Crystal; Space group; System; Theory; Remark; Result; measured
(11-20)-oriented Bi1 Cl6 Li2 Rb1 surface; R-3; slab thickness = 13.1 Å; PBEsol; doubtful: the cells may differ in a second way, such as a distortion that only some of them made, so their differences needn't come from the stated change; calculated direct band gap 3.235 eV; -
Cs2 F6 Ga1 Rb1; Fm-3m; -; MS-B86bl; -; calculated direct band gap 6.949 eV; -
Ge4 Si1 Sn1; Cm; -; HSE12s; -; calculated direct band gap 0.920 eV; -
Bi2 S3 Sb2 Se3; Pmc21; -; HSE06+D3(BJ); -; "calculated direct band gap 1.574 eV; directional harmonic mean hole mass ⟨1/m_h*⟩⁻¹ 0.692 m_e"; -
(100)-oriented As1 Ga1 Mg1 surface; C2; slab thickness = 3.7 Å; HSE06; -; calculated direct band gap 0.197 eV; -
ordered Mg0.5Hg0.5Te; P3m1; -; rev-vdW-DF2; -; calculated direct band gap 0.219 eV; -
Mg1 O2 Sn1; Pmm2; two-dimensional crystal, 2-layer stack; rVV10; -; calculated direct band gap 1.721 eV; -
Ga3 In3 Se1 Te5; Cm; two-dimensional crystal, 2-layer stack; HSE06+D3; -; calculated direct band gap 1.878 eV; -
scheelite-type ScVO4; I41/a; -; HISS; -; calculated direct band gap 4.848 eV; ScVO4 (I41/amd): optical gap 3.49 eV (77 K, lowest band of the luminescence excitation spectrum)
Cu2 S3 Si1; Cmc21; -; HSEsol; -; calculated direct band gap 2.717 eV; Cu2 S3 Si1 (Cc): band gap 2.56 eV (powder)
ordered AuBr0.5I0.5; P42cm; two-dimensional crystal, 2-layer stack; HISS; -; "calculated direct band gap 2.694 eV; directional harmonic mean hole mass ⟨1/m_h*⟩⁻¹ 0.375 m_e"; -
ZnAlAsSe; R3m; (11-20) surface, 8.0 Å film; HSE06; -; calculated direct band gap 2.834 eV; -
W2STe3; Pm; sheet, 1 layer; rev-vdW-DF2; doubtful: the gap is so narrow that the bands may be crossed or inverted; calculated direct band gap 0.078 eV; -
WMoS3Te; Pm; sheet, 1 layer; GW (G₀W₀@PBE); -; calculated direct band gap 2.316 eV; -
(010)-oriented Cd1 Mg1 Se4 Zn2 surface; Cm; slab thickness = 6.2 Å; PBEsol; -; calculated direct band gap 1.941 eV; -
SrCaMgAsSb; Cmc21; (100) surface, 9.0 Å film; HSE06; -; calculated direct band gap 1.148 eV; -
Cd3 Mg1 S6 Zn2; -; (10-10) surface slab, ~12 Å thick ({11-20} of the parent hexagonal lattice), outermost S replaced by O; HSEsol; -; calculated direct band gap 2.932 eV; -
(10-10)-oriented Cl6 K1 Rb2 Rh1 surface; P-3m1; slab thickness = 12.1 Å; sX-LDA; -; calculated direct band gap 3.760 eV; -
ordered Ga0.4Al0.6P; C2; -; HSE06; -; calculated direct band gap 2.831 eV; -
Ge-III; -; -; optB88-vdW; -; calculated direct band gap 0.422 eV; -
I2 In1; -; (001) surface slab, slab thickness of about 11 Å; HSE06; -; calculated direct band gap 2.529 eV; -
In1 P1; -; (110) surface slab, thickness ~10 Å, As replacing the outermost P atoms; HSE06; -; calculated direct band gap 1.723 eV; -
YCuOSe; P4/nmm; -; HSE06; -; "calculated direct band gap 2.394 eV; directional harmonic mean hole mass ⟨1/m_h*⟩⁻¹ 0.578 m_e"; optical gap 2.58 eV (polycrystal, bulk sample)
(100)-oriented Cd1 Hg2 S3 surface; Cmc21; slab thickness = 6.2 Å; r²SCAN; -; calculated direct band gap 2.258 eV; -
(11-20)-oriented Na2 P2 Th1 surface; P-3m1; slab thickness = 10.9 Å; PBEsol; -; calculated direct band gap 1.077 eV; -
(010)-oriented Ag1 Ca1 Sb1 surface; Pnma; slab thickness = 4.6 Å; HSE12; -; calculated direct band gap 1.184 eV; -
(110)-oriented Al1 As3 In2 surface; Cmc21; slab thickness = 4.1 Å; PBEsol; -; calculated direct band gap 2.050 eV; -
(100)-oriented Ge1 Hg1 Te4 Tl2 surface; I-42m; slab thickness = 8.3 Å; AM05; -; calculated direct band gap 1.228 eV; -
Os1 P4 Ru1; P2/m; -; PBEsol; -; calculated direct band gap 1.055 eV; -
(11-20)-oriented Al1 In3 N3 P1 surface; P3m1; slab thickness = 3.5 Å; PBEsol; -; calculated direct band gap 1.636 eV; -
S2 Si1; -; (010) surface slab, thickness ~12 Å, Te replacing the outermost S atoms; HISS; -; calculated direct band gap 2.937 eV; -
(100)-oriented ordered InP0.2As0.8 surface; Imm2; slab thickness = 6.4 Å; HSE06; -; calculated direct band gap 1.298 eV; -